DFT results

Task: estimate the DFT (PBE) result for monoclinic NbRuO4 [No. 14] (at 4 GPa).
Answer: calculated VBM–CBM gap 0.00 eV

Q: What does PBE0@PBE give for rhombohedral LiBrF6 [No. 148]?
A: The calculated VBM–CBM gap is 5.77 eV.

Task: estimate the DFT (PBE) result for rhombohedral Ga2NAs [No. 160] (uniaxial strain ε = -0.75% along [1-100]).
Answer: average transverse strain 0.201 %

Task: estimate the r2SCAN meta-GGA result for Ni5Ga3 [Cmmm] (-2% uniaxial strain along [001]).
Answer: calculated VBM–CBM gap 0.00 eV

Task: estimate the PBE+D3 result for tetragonal LiInO2 (lithium indium oxide) [No. 141] (remark: without LO-TO splitting).
Answer: maximum zone-center phonon frequency (no LO-TO splitting) 533 1/cm

Q: What does WC give for cubic ordered Al0.25In0.75As [No. 215]?
A: The softest optical mode frequency at q = 0 (negative if unstable) is 47.28 1/cm.

Q: What does PET-OMAD-S (machine-learned potential) give for Pt8Bi2Te [P4/mmm] (at 1.5 GPa)?
A: The V/N is 18.0 A^3/atom.

Task: estimate the r2SCAN meta-GGA result for tetragonal Ba2SnZrO6 [No. 123].
Answer: hole effective mass (harmonic mean over directions) 1.396 m₀, isotropic shear modulus μ (Hill approximation) 100.9 GPa, Young's modulus (Voigt–Reuss–Hill average) 250.4 GPa, second-order elastic constant C11 303.0 GPa and second-order elastic constant C12 87.18 GPa

Task: estimate the DFT (PBEsol) result for rhombohedral ordered KCl0.8I0.2 [No. 166] (at 4 GPa).
Answer: calculated lowest direct bandgap 3.869 eV

Task: estimate the SevenNet-l3i5 (machine-learned potential) result for hexagonal CdS (cadmium sulfide) [No. 186] (+1% (10-10) biaxial strain, out-of-plane dimension fixed).
Answer: strain energy per atom 1.897 meV/atom and average in-plane stress (tensile positive) 1.140 GPa

Q: What does r2SCAN meta-GGA give for trigonal Na2LiF3 [No. 164] ((0001) in-plane biaxial strain of +2%)?
A: The calculated VBM–CBM gap is 7.28 eV.

Task: estimate the DFT (PBEsol) result for orthorhombic ordered Pb3SnSe1.5Te2.5 [No. 38] ((001) in-plane biaxial strain of +1%).
Answer: lattice parameter a 4.487 Å, b lattice parameter 8.971 Å, unit-cell edge length c 25.07 Å, ρ 7.753 g cm⁻³, mean distance to the closest neighbouring atom 3.081 Å and shortest Se–X distance (X in the first shell) 2.988 Å

Q: What does DFT (PBEsol) give for tetragonal GeZrO4 [No. 115] (remark: doubtful)?
A: The hole effective mass (harmonic mean over directions) is 1.527 m₀.

Q: What does DFT (PBEsol) give for hexagonal Cu2Cd [No. 194] (uniaxial strain ε = -1% along [11-20])?
A: The average transverse strain is 0.380 %.

Experimentally, unstrained WO3 (phase not stated) has a band gap of 2.8 eV (orthorhombic).
Task: estimate the PBE0@PBE result for tetragonal WO3 (tungsten trioxide) [No. 129] ((100) in-plane biaxial strain of -0.5%).
Answer: calculated VBM–CBM gap 2.83 eV

Q: What does rev-vdW-DF2 give for tetragonal LiBr (lithium bromide) [No. 139]?
A: The softest optical mode frequency at q = 0 (negative if unstable) is 64.28 1/cm.

Q: What does mBJ give for gamma-HMnO2 [P21/c] (+2.25% shear strain between [100] and [010])?
A: The magnetic moment is 0.00 μB/atom.

Task: estimate the r²SCAN+SOC result for trigonal ordered Ga0.75In0.25N [No. 156].
Answer: V/N 12.4 A^3/atom

As measured, unstrained SiC (4H, P63mc) has a band gap of 3.23 eV (300 K).
Task: estimate the HSE06 hybrid DFT result for 4H-silicon carbide [No. 186] (uniaxial strain ε = +3% along [0001]).
Answer: calculated VBM–CBM gap 2.98 eV

As measured, SnO2 (P42/mnm) at ambient pressure has a volume of 11.91 Å³/atom (diffraction).
Q: What does rigid-ion Morse (force field) give for rutile tin dioxide [No. 136] (at 4 GPa)?
A: The V/N is 11.8 A^3/atom.

Task: estimate the GW (G₀W₀@PBE) result for trigonal CdHgZnS3 [No. 156] ((0001) in-plane biaxial strain of +2%).
Answer: calculated VBM–CBM gap 0.89 eV

Task: estimate the r²SCAN+D3(BJ) result for monoclinic BiNbTe4 [No. 11] (at 3 GPa).
Answer: maximum distance from Te to its first-shell neighbors 3.660 Å and relative volume variation -7.080 %

Task: estimate the HSE06@PBE result for β-lithium aluminum hydride (uniaxial strain ε = +1% along [001]).
Answer: calculated VBM–CBM gap 4.88 eV

Task: estimate the MS2 result for L10 PdZn [No. 123].
Answer: ΔE_f -0.58 eV/atom

Q: What does DFT (PBEsol) give for orthorhombic ordered Cd1.5Zn1.5CTe [No. 35] (remark: doubtful: it includes the strain energy of another functional's geometry)?
A: The ΔE_f is 0.48 eV/atom.

Q: What does PET-OMat-S (machine-learned potential) give for CuPt-ordered GaP0.5As0.5 ((11-20) in-plane biaxial strain of -1.5%)?
A: The V/N is 21.8 A^3/atom.

Task: estimate the r2SCAN meta-GGA result for tetragonal Cr2Tl [No. 139] (uniaxial strain ε = +1.5% along [001]).
Answer: softest optical mode frequency at q = 0 (negative if unstable) 119.3 1/cm

Task: estimate the AM05 result for trigonal AuInS2 [No. 156].
Answer: density of states N(E) averaged over approximately E_F ± 0.2 eV 0.157 states/eV per atom

Q: What does DFT (PBE) give for Al4HfC4 [P-3m1]?
A: The V/N is 11.8 A^3/atom.

Task: estimate the DFT (PBEsol) result for orthorhombic ordered PbZr0.5Ti0.5O3 [No. 25] ((001) in-plane biaxial strain of -1%).
Answer: softest optical mode frequency at q = 0 (negative if unstable) 48.54 1/cm

Q: What does r²SCAN+rVV10 give for Ta2WMoSe8 [P3m1] (+3% biaxial strain in the (0001) plane) (remark: doubtful)?
A: The density of states N(E) averaged over approximately E_F ± 0.4 eV is 0.339 states/eV per atom.

Q: What does DFT (PBE) give for monoclinic ordered GeS0.25Se1.75 [No. 5]?
A: The calculated VBM–CBM gap is 1.68 eV.